First-principles data

formula, symmetry, case, observed, functional, remark, result
Hg2Cd5Te7, #8, -, -, HSE06, -, calculated max. energy gap near EF 0.824 eV; calculated occupied-unoccupied gap 0.824 eV
ZrHfSSe3, #10, -, -, DSH, -, calculated max. energy gap near EF 1.104 eV; calculated occupied-unoccupied gap 1.104 eV
InCuTe2, #122, -, band gap 1.0 eV, DD-RSH-CAM, -, calculated max. energy gap near EF 1.178 eV; calculated occupied-unoccupied gap 1.178 eV
perovskite Mn2CrSbO6, -, -, "ordered moment 4.8 μB (for Mn, 2 K, neutron powder diffraction)", HISS, not the ground state, calculated max. energy gap near EF 4.310 eV; calculated occupied-unoccupied gap 4.310 eV; largest on-site spin moment 4.433 Bohr magnetons
In3GaP4, I212121, "neutral P vacancy (next to 2 Ga and 2 In), 32-atom cell", "In0.75Ga0.25P (P63mc): band gap 1.6 eV (nanostructure, 10 K, photoluminescence assigned to band-to-band emission)", PBEsol, -, calculated max. energy gap near EF 0.216 eV; calculated occupied-unoccupied gap 0.000 eV
MoZrO4, #141, "Ti atom occupying a Zr lattice site, 1 in 4", -, HISS, -, calculated max. energy gap near EF 3.088 eV; calculated occupied-unoccupied gap 3.088 eV; total spin magnetic moment of the cell 8 Bohr magnetons; largest on-site spin moment 1.451 Bohr magnetons
BiGdO4, #15, -, -, DD-r2SCANH, -, calculated max. energy gap near EF 3.070 eV; calculated occupied-unoccupied gap 2.163 eV; largest on-site spin moment 6.945 Bohr magnetons
YVO4, I41/amd, "Br substituting for O, 1 in 24", undoped YVO4 (I41/amd): band gap 3.78 eV (optical absorption), PBEsol+U, doubtful, calculated max. energy gap near EF 1.482 eV
Cu2ZnSnS4, I-4, -, -, PBEsol0, -, calculated max. energy gap near EF 2.107 eV; calculated occupied-unoccupied gap 2.107 eV
Ba2Sc2O5, Cm, -, -, PBEsol, -, calculated max. energy gap near EF 2.854 eV; calculated occupied-unoccupied gap 2.854 eV
ScAsO3, R3m, -, -, DSH, -, calculated max. energy gap near EF 6.730 eV; calculated occupied-unoccupied gap 6.730 eV
ThCaRb2Se4, #10, "Ce atom occupying a Th lattice site, 1 in 4", -, r2SCAN0, -, calculated max. energy gap near EF 2.894 eV; calculated occupied-unoccupied gap 2.894 eV